{"formula": "MgCd₂HgTe₄", "sg": "Amm2", "xc": "MGGAC", "orientationally averaged effective hole mass (harmonic average) [mₑ]": 0.304}
{"formula": "FrLuSe₂", "sg": "R3̄m", "xc": "DFT (r2SCAN)", "static dielectric constant": 12}
{"formula": "Sr₂CaSbBr₂Cl", "sg": "P4/mmm", "xc": "PBEsol+D3", "orientationally averaged effective hole mass (harmonic average) [mₑ]": 0.278, "GH [GPa]": 19.35, "Hill Young's modulus EH [GPa]": 48.40, "elastic stiffness coefficient c11 [GPa]": 80.70, "elastic stiffness coefficient c12 [GPa]": 6.30, "elastic stiffness coefficient c13 [GPa]": 6.97}
{"formula": "MgAs₂", "sg": "I4₁22", "xc": "DFT (r2SCAN)", "mean atomic volume [Å^3/atom]": 24}
{"formula": "SrCdAsI", "sg": "R3̄m", "case": "(0001) biaxial strain, ε = +2%", "xc": "r²SCAN+rVV10", "calculated band-gap energy [eV]": 0.9}
{"formula": "MnScAlS₂Se₂", "sg": "P1", "xc": "evGW0@r²SCAN", "calculated band-gap energy [eV]": 4.1}
{"formula": "NiCu₃", "sg": "Pmmm", "xc": "DFT (PBEsol)", "DOS within ~0.2 eV of EF [states/eV per atom]": 0.524, "mean magnitude of the group velocity on the Fermi surface [10⁵ m/s]": 4.735}
{"formula": "In₂Al₂P₃As", "sg": "R3m", "case": "(0001) biaxial strain, ε = +3%", "xc": "AK13", "calculated band-gap energy [eV]": 1.8}
{"formula": "CdAs2", "sg": "I4122", "case": "-3% biaxial strain in the (110) plane", "lab value": "unstrained CdAs2 (I4122): a = 7.954, c = 4.678 Å; unstrained CdAs2 (tetragonal, I4122): density 5.8 g/cm³", "xc": "hybrid DFT (HSE06)", "lattice parameter along the a axis [Å]": 8.017, "cell length c [Å]": 4.565, "ρ [g/cm^3]": 5.944, "mean nearest-neighbour (NN) spacing [Å]": 2.506, "shortest bond length from As to its first coordination sphere [Å]": 2.418, "d_max from As to its first coordination shell [Å]": 2.700}
{"formula": "hcp Ar", "sg": "P63/mmc", "case": "at 4 GPa", "xc": "rVV10", "mean atomic volume [Å^3/atom]": 25}
{"formula": "Rb₂AgIrCl₆", "sg": "I4/m", "xc": "DFT (r2SCAN)", "mean atomic volume [Å^3/atom]": 26}
{"formula": "Sr₂SnO₄", "sg": "P2₁/m", "case": "at 4 GPa", "lab value": "Sr2SnO4 (Cmce) at ambient pressure: optical gap 4.6 eV (roughly, at an unstated temperature, by optical absorption)", "xc": "DD-PBE0+SOC", "calculated Eg (direct) [eV]": 5.473}
{"formula": "Zr₅Nb₃Pd₂", "sg": "Amm2", "xc": "PET-MAD-S 1.6 (machine-learned potential)", "bulk modulus [GPa]": 103}
{"formula": "RbBeP", "sg": "P6₃/mmc", "xc": "DFT (PBEsol)", "bulk modulus [GPa]": 46}
{"formula": "Mg6In2O", "sg": "P4/mmm", "xc": "DFT (PBEsol)", "mean atomic volume [Å^3/atom]": 19}
{"formula": "GeSi₅N₈", "sg": "F4̄3m", "case": "at 6 GPa", "xc": "DFT (PBEsol)", "remark": "without LO-TO splitting", "highest-frequency Γ mode without LO–TO splitting [cm⁻¹]": 988}
{"formula": "MoAg", "sg": "P2₁/m", "xc": "DFT (r2SCAN)", "electron-phonon coupling constant λ": 0.389, "conduction-electron mean free path at 300 K [nm]": 7.283}
{"formula": "Ba₂Sr₂Pd", "sg": "P4/mmm", "xc": "DFT (PBEsol)", "ΔEf [eV per atom]": -0.2}
{"formula": "La₄SnGe₃", "sg": "Cm", "case": "(010) biaxial strain, ε = -2%", "xc": "PET-OMat-S (machine-learned potential)", "strain energy Es [meV/atom]": 8.143, "mean in-plane stress (negative in compression) [GPa]": -2.191}
{"formula": "Cs2SnH6", "sg": "Fm-3m", "xc": "hybrid DFT (HSE06)", "calculated band-gap energy [eV]": 2.8}
{"formula": "In₃AlP₂As₂", "sg": "P3m1", "case": "uniaxial strain ∥ [11̄00]: -1.5%", "xc": "DFT (PBEsol)", "lowest Γ-point phonon frequency excluding acoustic modes (imaginary reported as negative) [cm⁻¹]": 35.29}
{"formula": "CaAg₃Zn₂", "sg": "Cmmm", "xc": "DFT (r2SCAN)", "ΔEf [eV per atom]": -0.2}
{"formula": "Sc₂GaAl₂N₅", "sg": "R3m", "xc": "EV93", "average electron effective mass [mₑ]": 0.46}
{"formula": "TiAu2", "sg": "I4/mmm", "case": "+1.6% uniaxial strain along [100]", "xc": "DFT (PBEsol)", "lowest Γ-point phonon frequency excluding acoustic modes (imaginary reported as negative) [cm⁻¹]": 118.5}
{"formula": "Rh₃Al", "sg": "I4/mmm", "case": "with the lattice vectors of Ag₃Al", "xc": "DFT (r2SCAN)", "calculated band-gap energy [eV]": 0.0}
{"formula": "CdGa2SnAs4", "sg": "I-42m", "xc": "DFT (PBEsol)", "bulk modulus [GPa]": 61}
{"formula": "Ca₃PbF₈", "sg": "Pm3̄m", "xc": "PET-OMAD-S (machine-learned potential)", "mean atomic volume [Å^3/atom]": 14}
{"formula": "InFeF6", "sg": "P-1", "xc": "hybrid DFT (HSE06)", "cell length c [Å]": 5.599, "ρ [g/cm^3]": 3.948, "mean nearest-neighbour (NN) spacing [Å]": 1.950}
{"formula": "Mg2Cd3Te5", "sg": "I-4m2", "xc": "DFT (r2SCAN)", "lowest Γ-point phonon frequency excluding acoustic modes (imaginary reported as negative) [cm⁻¹]": 30.30, "average high-frequency dielectric constant": 6.306, "orientationally averaged refractive index in the long-wavelength limit": 2.511}
{"formula": "Ca₄MgS₅", "sg": "Immm", "xc": "DFT (PBEsol)", "remark": "doubtful", "average electron effective mass [mₑ]": 0.41}
{"formula": "HgZn₂S₂Te", "sg": "Imm2", "xc": "DFT (PBEsol)", "bulk modulus [GPa]": 62}
{"formula": "FeC2N2S2", "sg": "C2/m", "case": "+0.75% uniaxial strain along [100]", "lab value": "unstrained FeC2N2S2 (C2/m): band gap 3.2 eV (powder, diffuse reflectance)", "xc": "hybrid DFT (HSE06)", "remark": "not the ground state", "calculated band-gap energy [eV]": 2.6}